Computed values

- NiPS3 (#12), +3% biaxial strain parallel to (001): PBE+D3(BJ) net magnetic moment μ 0.00 μB/atom
- Sc4Mn2Pb5 (#72): DFT (PBE) E_form -0.15 eV atom⁻¹
- tetragonal BaFe2As2 (I4/mmm), +1.6% uniaxial strain along [001], other dimensions held: DFT (PBEsol) density of states within about 0.2 eV of the Fermi energy 0.654 states/eV per atom, strain energy 1.476 meV per atom, σ (uniaxial, tension positive) 1.494 GPa
- Ti4S7Te (R3m): DFT (PBEsol) average volume per atom 19.4 Å³/atom
- ZnGeO2 (#129): rev-vdW-DF2 average volume per atom 13.6 Å³/atom
- ZnS (#186), +1% biaxial strain parallel to (0001): PET-OMat-S (machine-learned potential) average volume per atom 20.5 Å³/atom [expt.: unstrained ZnS (16-layer polytype, P63mc): volume = 19.78 Å³/atom (diffraction)]
- CdSn3O4, two-dimensional structure: HSE06@PBE (remark: doubtful) VBM depth below vacuum 5.80 eV
- ordered Mg0.25Zn0.75O (#121), -1.5% biaxial strain parallel to (001): DFT (PBEsol) calculated E_gap 1.27 eV [expt.: Mg0.25Zn0.75O (alloy, wurtzite, P63mc): band gap = 3.8 eV (film, 300 K, optical absorption)]
- MnCrP2 (P-6m2), at 3 GPa: DFT (PBEsol) a-axis length 3.079 Å, lattice parameter c 11.40 Å, density ρ 5.993 g/cm³, ⟨dNN⟩ 2.273 Å, mean distance between the chromium site and the 6 closest atoms 2.289 Å
- tetragonal WSi2 (I4/mmm): DFT (PBE) average volume per atom 13.6 Å³/atom [expt.: volume = 13.48 Å³/atom (diffraction)]
- PtCo3GeSi3 (#6), under biaxial strain of +2.4% in the (001) plane, other dimensions fixed: MACE-MPA-0 (machine-learned potential) strain energy 17.81 meV per atom, mean biaxial stress (tension positive) 8.607 GPa
- ZrTi2NbSi8 (#6): DFT (PBE) average volume per atom 15.1 Å³/atom
- ReMo3Se8 (Imm2): r2SCAN+rVV10 density ρ 7.402 g/cm³, ⟨dNN⟩ 2.519 Å, a-axis length 3.291 Å, cell length b 26.25 Å, lattice parameter c 5.745 Å, mean distance between the rhenium site and the 6 closest atoms 2.517 Å
- ordered W0.5Mo0.5S1.75Se0.25 (#156): GFN1-xTB (tight binding) average volume per atom 17.5 Å³/atom
- KTaO3 (Pm-3m): PBE0@PBE calculated minimum direct band gap 5.193 eV [expt.: smallest direct gap = 4.35 eV (single crystal, spectroscopic ellipsometry)]
- Pd (Fm-3m): DFT (PBE) density of states within about 0.2 eV of the Fermi energy 2.241 states/eV per atom, mean carrier speed at the Fermi energy 2.799 10⁵ m/s, GH 43.11 GPa, E_VRH 119.3 GPa, C11 202.5 GPa, C12 154.3 GPa [expt.: shear modulus = 44 GPa (ultrasonic pulse-echo overlap), Young's modulus = 117 GPa (99.5% purity), C11 = 227.1 GPa (cubic, single crystal), C12 = 176.1 GPa (0 K, low-temperature limit)]
- ordered In0.2Al0.8P0.4As0.6 (#160), under uniaxial strain of +1% in the [0001] direction: GFN1-xTB (tight binding) average volume per atom 22.5 Å³/atom
- ordered Ge0.5Si0.5O2 (#119), using the ZrSiO4 cell parameters: DFT (PBEsol) ⟨dNN⟩ 1.895 Å, mean distance between the germanium site and the 6 closest atoms 1.980 Å
- GaAl3N4 (P3m1), +3% biaxial strain in the (0001) plane: DFT (PBEsol) me* 0.25 m_0
- B2 IrAl (Pm-3m): DFT (r2SCAN) (remark: doubtful) density of states within about 0.2 eV of the Fermi energy 0.215 states/eV per atom
- Ti3PtSi4 (#6): vdW-DF density of states within about 0.2 eV of the Fermi energy 0.622 states/eV per atom
- Ge2TiSnO6 (#160): DFT (r2SCAN) (remark: doubtful: it includes the strain energy of another functional's geometry) E_form -1.94 eV atom⁻¹
- hcp Mg (#194): rVV10 (remark: without LO-TO splitting) highest-frequency Γ mode without LO–TO splitting 255 cm-1 [expt.: highest zone-centre phonon = 241 cm⁻¹ (hcp, 290 K, Γ3+ mode, from force-constant fit to measured phonon data)]
- hexagonal Ni2Si: DFT-LDA E_form -0.55 eV atom⁻¹ [expt.: Ni2Si (Pnma): formation enthalpy = -141 kJ/mol (thermochemical value of Oelsen and Samson-Himmelstjerna)]
- Co2PtNi (#123): DFT (PBEsol) C12 200.1 GPa, C13 181.1 GPa, C33 351.4 GPa, C44 158.6 GPa, largest local spin magnetic moment μ_spin 1.778 μ_B, ν_VRH 0.283
- TiNbN2 (#141): DFT-LDA (remark: doubtful: it includes the strain energy of another functional's geometry) E − E(Pmm2) -121.1 meV per atom
- IrNi3Ge2Si2 (Pm), +1% biaxial strain in the (001) plane: DFT (PBE) d_max from Si to its first coordination shell 2.800 Å, (001) out-of-plane strain -1.045 %
- Sn6S5Se (P-3m1): DFT-LDA average volume per atom 23.5 Å³/atom
- Mg2ZrSiO6 (#146): rigid-ion Morse (force field) C44 52.20 GPa, ν_VRH 0.298, isotropic aggregate VP 7.859 km s⁻¹, polycrystalline transverse sound velocity 4.217 km s⁻¹, elastic-constant Debye temperature TD 639.7 K
- InTeI, two-dimensional structure, uniaxial ε = +3% along the shortest lattice translation: RPBE strain energy 2.952 meV per atom, uniaxial stress as force per unit width (positive for tension) 0.526 N/m
- Bi2O3 (P-4b2): DFT (r2SCAN) E_form -1.05 eV atom⁻¹ [expt.: Bi2O3 (P21/c): formation enthalpy = -1.19 eV/atom]
- HfSSe (#156), -1% biaxial strain parallel to (0001): PBE+D3(BJ) a-axis length 3.619 Å, lattice parameter c 5.947 Å, density ρ 7.126 g/cm³, ⟨dNN⟩ 2.571 Å, smallest first-neighbour distance of hafnium 2.527 Å, d_max from Hf to its first coordination shell 2.660 Å